Calculated properties

Q: What does GGA-PBEsol give for AlGa2NAs2 [#8]?
A: The volume is 18.2 Å³ per atom.

Q: What does GGA-PBEsol give for In4Au4Sc2YLa [#12]?
A: The bulk modulus is 83 GPa.

Task: estimate the SevenNet-l3i5 (machine-learned potential) result for BiCu2LaO2S2 [#99].
Answer: elastic constant C44 10.08 GPa, Poisson's ratio (Hill average) 0.356, longitudinal speed of sound in a polycrystal 3.754 km/s, transverse speed of sound in a polycrystal 1.773 km/s and elastic Debye temperature 231.3 K

Task: estimate the RS-DDH result for SnGaAgS4 [#82].
Answer: calculated band gap 2.73 eV

Task: estimate the rev-vdW-DF2 result for ordered HgS0.25Se0.75 [#166] (remark: doubtful: it includes the strain energy of another functional's geometry).
Answer: formation energy -0.06 eV per atom

Q: What does vdW-DF3-opt1 give for AlAuSeS [#28]?
A: The hole mass (harmonic mean over directions) is 0.314 m_e, the highest zone-centre vibration of the computed cell is 474.6 cm⁻¹ and the energy of mixing from AuAlS2 and AuAlSe2 in the Pccm structure is 1.569 meV/atom.

Q: What does GGA-PBEsol give for TaTi2C2 [#15]?
A: The bulk modulus is 204 GPa.

Task: estimate the r²SCAN result for In2CdCo6Sc3 [#12].
Answer: mean distance from In to its 14 nearest neighbours 2.843 Å and mean distance from Cd to its 14 nearest neighbours 2.842 Å

Q: What does HISS give for ordered Be2Zr0.5Ti0.5 [#71] ((001) in-plane biaxial strain of -0.5%)?
A: The density of states within about 0.2 eV of the Fermi level is 0.352 states/eV per atom.

Task: estimate the MACE-MPA-0 (machine-learned potential) result for Al3In4As2Sb5 [#160].
Answer: lowest optical phonon at the zone centre (negative if imaginary) 21.89 cm⁻¹

Q: What does PET-MAD-S 1.6+D3(BJ) (machine-learned potential) give for Cs2TeN2 [#166]?
A: The formation energy is -0.81 eV per atom.

Q: What does r²SCAN give for L12 Rh3V?
A: The density of states within about 0.4 eV of the Fermi level is 0.672 states/eV per atom and the highest zone-centre vibration of the computed cell is 286.7 cm⁻¹.

Task: estimate the HSE result for chalcopyrite ZnGeAs2 (-1% [100] uniaxial strain).
Answer: calculated band gap 1.02 eV
As measured, unstrained ZnGeAs2 (chalcopyrite, I-42d) has a band gap of 1.15 eV (at Γ).

Q: What does PET-OMat-S (machine-learned potential) give for Al2NaLiS4 [#82]?
A: The volume is 21.8 Å³ per atom.

Task: estimate the rev-vdW-DF2 result for SrSi2 [Pnma].
Answer: calculated band gap 0.67 eV
Experimentally, SrSi2 (P4332) has a band gap of 0.04 eV (polycrystal, electrical transport).

Task: estimate the r²SCAN result for scheelite-type YVO4 [I41/a] (remark: without LO-TO splitting).
Answer: highest zone-center phonon frequency 846 cm⁻¹
Experiment gives it a highest zone-centre phonon of 829 cm⁻¹ (Raman).

Q: What does HSE give for GeSiCSn [#9]?
A: The lattice constant a is 7.491 Å, the lattice constant b is 7.491 Å, the lattice constant c is 6.155 Å, the density is 5.419 g/cm³, the mean distance to the nearest neighbour is 2.116 Å and the β of the conventional cell is 124.8 °.

Task: estimate the r²SCAN result for AgCu2 [I4/mmm].
Answer: volume 13.4 Å³ per atom

Q: What does LMBJ give for SnCu2MgTe4 [#121]?
A: The hole mass (harmonic mean over directions) is 0.247 m_e.

Task: estimate the optPBE-vdW result for SrLaYAg [P4mm] (on the lattice of CaLaYAg).
Answer: density of states within about 0.2 eV of the Fermi level 1.181 states/eV per atom

Q: What does LDA give for RbKMgGeO4 [I-4]?
A: The elastic constant C44 is 20.41 GPa, the highest zone-centre vibration of the computed cell is 760.5 cm⁻¹, the energy of mixing from K2MgGeO4 and Rb2MgGeO4 in the I-4 structure is 14.59 meV/atom, the Poisson's ratio (Hill average) is 0.356, the longitudinal speed of sound in a polycrystal is 4.819 km/s and the transverse speed of sound in a polycrystal is 2.280 km/s.

Q: What does PBEsol+D3(BJ) give for RbSbO2 [#15] (remark: doubtful: it includes the strain energy of another functional's geometry)?
A: The formation energy is -1.63 eV per atom.

Task: estimate the GGA-PBEsol result for Al4CO4 [Cmc21] (+1% biaxial strain in the (001) plane).
Answer: volume 12.6 Å³ per atom
Measurements on unstrained Al4CO4 (Cmc21) find a volume of 12.46 Å³/atom (diffraction).

Q: What does r²SCAN+rVV10 give for Ti2S2SeTe [P3m1] (remark: without LO-TO splitting)?
A: The highest zone-center phonon frequency is 370 cm⁻¹.

Task: estimate the HSE result for Ta3TiMo2 [P4/mmm].
Answer: formation energy -0.11 eV per atom

Task: estimate the PBEsol+DMFT result for CrP [I41md] (on the lattice of VP).
Answer: largest lasting moment of a d shell in the paramagnet 0.546 μB, largest instantaneous moment of a d shell 1.998 μB and mass enhancement of the quasiparticles 1.524

Q: What does r²SCAN give for Fe6Ti3TaSc2 [#107]?
A: The density of states within about 0.4 eV of the Fermi level is 0.298 states/eV per atom, the highest zone-centre vibration of the computed cell is 367.6 cm⁻¹ and the energy of mixing from ScTi2Fe3 and ScTa2Fe3 in the P4/mmm structure is -25.34 meV/atom.

Task: estimate the r²SCAN result for Pt7Ni2 [P-31m].
Answer: lowest optical phonon at the zone centre (negative if imaginary) 63.07 cm⁻¹

Task: estimate the GGA-PBEsol result for AgBaO2 [#123] (remark: without LO-TO splitting).
Answer: highest zone-center phonon frequency 490 cm⁻¹

Q: What does HSE give for GaInAg2Te4 [#82] (at a pressure of 8 GPa)?
A: The calculated band gap is 1.54 eV.
When AgGa0.5In0.5Te2 (alloy, I-42d) is measured, the band gap is 1.16 eV (film, 295 K, optical absorption edge).

Q: What does PET-OMat-S (machine-learned potential) give for AcCsSeS [#10]?
A: The transverse speed of sound in a polycrystal is 1.794 km/s and the elastic Debye temperature is 177.4 K.

Task: estimate the WC result for Co3TaTi4 [#123] (uniaxial strain ∥ [110]: +1.6%, transverse dimensions constant).
Answer: density of states within about 0.2 eV of the Fermi level 1.037 states/eV per atom